DFT results

Within DFT (r2SCAN), the GaAlAs₂(010) surface (space group No. 8) (6.0 Å thick film) is found to have a mean NN distance of 2.429 angstrom, a film thickness t from the outermost nuclear positions of 4.425 angstrom and a minimum nearest-neighbour distance of 2.400 angstrom.

monoclinic sodium hydroxide was studied in DFT-PBEsol, where its cell volume per atom equals 10.4 Å³ per atom. In experiments on it, the volume is 10.98 Å³/atom (diffraction).

A sheet of BN (space group Fmm2) (1 layer) was studied in rev-vdW-DF2, where its IP equals 5.98 eV.

LaTh₂Ir₃Cd₃ (space group No. 38) was studied in PET-OMat-S (machine-learned potential), where its G_Hill equals 30.56 GPa, its Hill Young's modulus EH equals 83.78 GPa, its frequency of the highest optical mode at Γ in the computed cell equals 166.0 1/cm, its enthalpy of mixing ΔH_mix from the P-62m end members ThIrCd and LaIrCd equals -8.457 meV/atom, its isotropic Poisson ratio (VRH) equals 0.371 and its speed of sound (longitudinal, polycrystalline) equals 3.495 km s⁻¹.

Within DFT (r2SCAN), a neutral Pb vacancy (site 2 of 2) in Pb3Se2Te (space group Immm) (30-atom cell) is found to have a calculated widest DOS gap near the Fermi level EF of 0.959 eV and a calculated gap between the highest occupied and lowest unoccupied levels of 0.000 eV.

Within DFT (LDA), an atomically thin sheet of Zn₃SiSe (space group No. 156) (layer number N = 1) is found to have a density of electronic states g(E) within roughly 0.2 eV on either side of the Fermi level of 0.219 states/eV per atom.

Within HSE03, GeSb₂Se₄ (space group No. 160) is found to have a calculated energy band gap of 0.30 eV.

Within hybrid DFT (HSE06), the GaAlNP(11-20) surface (space group No. 156) (8.9 Å thick film) is found to have a calculated energy band gap of 1.42 eV.

GaAlN₂ (space group No. 31) was studied in DFT-PBE, where its enthalpy of formation equals -0.94 eV atom⁻¹.

Within TPSS, a neutral H interstitial in manganese sulfide (space group No. 166) (28-atom cell, Mn-rich growth conditions) (remark: doubtful: it includes the strain energy of another functional's geometry) is found to have an energy of formation of 1.80 eV.

Within DFT (r2SCAN), the SrZn₂Sb₂(11-20) surface (space group No. 164) (4.5 Å thick film) is found to have an IP of 4.39 eV.

TiMo₃Ge₈ (space group No. 6) was studied in PW91, where its density of electronic states g(E) within roughly 0.4 eV on either side of the Fermi level equals 0.369 states/eV per atom.

the CdZnO₂(11-20) surface (space group No. 160) (6.9 Å thick film) was studied in PW91 (remark: doubtful: it includes the strain energy of another functional's geometry), where its specific surface energy equals 0.63 J m-2.

Within DFT-PBE, the (010) surface of W3Ge2Si4 (space group Fmm2) (6.9 Å film) is found to have a mean NN distance of 2.551 angstrom, a film thickness t from the outermost nuclear positions of 5.162 angstrom and a minimum nearest-neighbour distance of 2.495 angstrom.

Hf₂CN (space group No. 123) was studied in DFT-PBEsol, where its cell volume per atom equals 11.8 Å³ per atom.

the chalcopyrite copper indium diselenide(110) surface (8.3 Å thick film) was studied in HSEsol, where its calculated energy band gap equals 1.43 eV. Experimentally, bulk CuInSe2 (chalcopyrite, I-42d) has a band gap of 1.05 eV (direct).